At the HSE06 level, a (111)-oriented film of Cs2MnBr6 (about 12 Å thick (on the ordered crystal's own axes), with Rb for the outermost Cs) shows an EA of 5.48 eV.

At the PBEsol+DMFT level, a neutral Cu interstitial defect in BaRuPtO6 (P312) (27-atom cell) shows a largest screened d-shell local moment in the paramagnetic phase of 2.176 μB and a highest instantaneous on-site magnetic moment of the d electrons of 2.543 μB.

At the r2SCAN level, FeRhPd (P4/nmm) shows a net magnetization of 1.22 μ_B/atom.

According to r2SCAN+SOC, a (10-10)-oriented PdAuIn2 surface (P-3m1) (14.5 Å film) (remark: doubtful: it includes the strain energy of another functional's geometry) has a surface energy γ of 0.77 J m-2.

According to HSE06, a neutral Ge vacancy (site 3 of 10) in Ge5Si2 (R3m) (42-atom cell, Si-rich) (remark: doubtful: it includes the strain energy of another functional's geometry) has an E_f of 3.12 eV.

At the r2SCAN level, CuTa2O6 (Imm2) (remark: doubtful) shows an average electron effective mass of 2.28 mₑ.

According to HSE06, a (1 0 0)-oriented TlCu3S2 surface (C2/m) (13.3 Å film) has a computed bandgap of 1.00 eV.

At the r2SCAN level, substitutional Cl on the Se site (site 2 of 2) in Zn4SSeTe2 (R3m) (1 in 6) shows a substitutional energy of 1.33 eV.

At the PBEsol level, a neutral Ac vacancy (next to 1 N and 3 O) in Ac2NOCl (P3m1) (30-atom cell, from the pure elements) (remark: doubtful) shows an E_f of 7.85 eV.

According to PET-OMat-S (machine-learned potential), a (0 1 0)-oriented YB2C surface (Pbam) (13.6 Å film) has a surface energy γ of 2.75 J m-2.

At the r2SCAN level, a neutral Mg vacancy (site 3 of 3) in SrMg5Y4 (P4/mmm) (40-atom cell) shows a mean radial displacement of the defect's first coordination shell (positive outward) of -0.032 Å and a largest displacement magnitude among host-lattice atoms of 0.120 Å.

At the r2SCAN level, NaCl-type CaTe shows a computed bandgap of 1.96 eV. Measurements on it find an optical gap of 4.1 eV.